Benchmark for ThAu2 (P6/mmm)

### Lattice constant c
| source | value | notes |
|---|---|---|
| r2SCAN | 3.451 Å | calculated |
| PBEsol | 3.373 Å | calculated |
| experiment | 3.402 Å | AlB2 type |
| experiment | 3.421 Å | diffraction |

### Volume
| source | value | notes |
|---|---|---|
| MACE-MPA-0 (machine-learned potential) | 22.99 Å³/atom | calculated |
| AM05 | 21.83 Å³/atom | calculated |
| rVV10 | 23.59 Å³/atom | calculated |
| PBEsol | 21.91 Å³/atom | calculated |
| PBE | 22.98 Å³/atom | calculated |
| SevenNet-0 (machine-learned potential) | 22.79 Å³/atom | calculated |
| r2SCAN+SOC | 22.64 Å³/atom | calculated |
| r2SCAN | 22.74 Å³/atom | calculated |
| LDA | 21.46 Å³/atom | calculated |
| r2SCAN+rVV10 | 22.34 Å³/atom | calculated |
| PET-OMat-S (machine-learned potential) | 22.82 Å³/atom | calculated |
| experiment | 22.25 Å³/atom | diffraction |
| experiment | 22.06 Å³/atom | diffraction |

### Lattice constant a
| source | value | notes |
|---|---|---|
| PBEsol | 4.745 Å | calculated |
| r2SCAN | 4.776 Å | calculated |
| experiment | 4.747 Å | diffraction |
| experiment | 4.74 Å | diffraction |